Simulation summary

NaLiAu₂Ge₂ (space group Imm2), +0.8% biaxial strain parallel to (100) by PET-OMat-S (machine-learned potential) -> elastic strain energy 0.599 meV atom⁻¹, mean biaxial stress (tension positive) 0.569 GPa
Ba₂ZrSnO₆ (space group P4/mmm) by LDA -> average electron effective mass 0.32 mₑ
kochkarite (PbBi₄Te₇), +1.5% biaxial strain parallel to (0001) by GFN1-xTB (tight binding) -> elastic strain energy 2.094 meV atom⁻¹, mean biaxial stress (tension positive) 0.729 GPa
ordered Sn₀.₅Si₀.₅O₂ (space group Cmmm), +1.5% equibiaxial strain in (010), other strain components zero by PBEsol -> average electron effective mass 0.24 mₑ
LaCrTeO₆ (space group P3̄1c), +2.25% strain applied along the [112̄0] axis by r2SCAN -> max. atomic spin moment ms 2.832 μ_B, elastic strain energy 3.429 meV atom⁻¹, uniaxial stress (tension positive) 3.843 GPa
ScZnTl (space group P6₃/mmc) by MACE-MPA-0 (machine-learned potential) -> wavenumber of the lowest-lying optical phonon at the Brillouin zone centre (negative if imaginary) -65.79 cm⁻¹
wurtzite AlSb (space group P63mc) by PBE (remark: doubtful) -> elastic tensor component C11 91.76 GPa, elastic tensor component C12 33.09 GPa, Poisson's ratio (Voigt–Reuss–Hill average) 0.260, polycrystalline P-wave velocity 4.621 km s⁻¹ [experiment: AlSb (F-43m): Poisson's ratio = 0.268 (isotropic average of measured elastic constants), longitudinal speed of sound = 4.91 km/s]
ordered Hf₀.₂₅Ti₀.₇₅O₂ (space group C222), +2.25% uniaxial deformation along [100], cell otherwise fixed by LDA -> elastic strain energy 5.821 meV atom⁻¹, uniaxial stress (tension positive) 6.957 GPa